Calculated properties

LaTiO2S in P4/mmm
functional: SevenNet-0 (machine-learned potential)
volume: 15 Å3/atom

tetragonal aluminium phosphate (AlPO4) in I-4, (001) biaxial strain, ε = -2.25%
functional: MACE-MPA-0 (machine-learned potential)
volume: 16 Å3/atom
lab value: unstrained AlPO4 (I-4): volume = 12.94 Å³/atom (diffraction)

Ba4BiSb in I4mm, -3% biaxial strain in the (001) plane
functional: r2SCAN meta-GGA
volume: 42 Å3/atom

TiSnS4 in P-3m1
functional: rev-vdW-DF2
volume: 21 Å3/atom

trigonal SrMg2Sb2 in P-3m1
functional: DFT (PBEsol)
volume: 30 Å3/atom
lab value: volume = 29.96 Å³/atom (diffraction)

rhombohedral GeVCSn in R3m
functional: DFT-LDA
volume: 17 Å3/atom

cubic barium stannate, uniaxially strained by +1% along [001]
functional: DFT (PBEsol)
volume: 14 Å3/atom
lab value: unstrained BaSnO3 (Pm-3m): volume = 13.87 Å³/atom (diffraction)

monoclinic LaCu2AlO4 in C2/m, under 2.5 GPa pressure
functional: DFT (PBEsol)
volume: 13 Å3/atom

β-tin Si in I41/amd
functional: r2SCAN meta-GGA
volume: 15 Å3/atom
lab value: Si (Fd-3m): volume = 20.02 Å³/atom (diffraction)

monoclinic CaAu2ZrS4 in Pc
functional: DFT (PBEsol)
volume: 22 Å3/atom

zincblende gallium antimonide in F-43m
functional: MS2
volume: 29 Å3/atom

I2O5 in P21/c
functional: PET-OMAD-S (machine-learned potential)
volume: 15 Å3/atom

hexagonal MgTaHg6 in P-6m2
functional: PET-OMat-S (machine-learned potential)
volume: 22 Å3/atom

monoclinic Cu4ClI3 in Cm, under 1 GPa pressure
functional: vdW-DF
volume: 29 Å3/atom

orthorhombic BaAl2HfO6 in Imm2
functional: DFT (PBE)
volume: 11 Å3/atom

tetragonal Hf2WCrN2 in P4mm
functional: DFT (PBE)
volume: 13 Å3/atom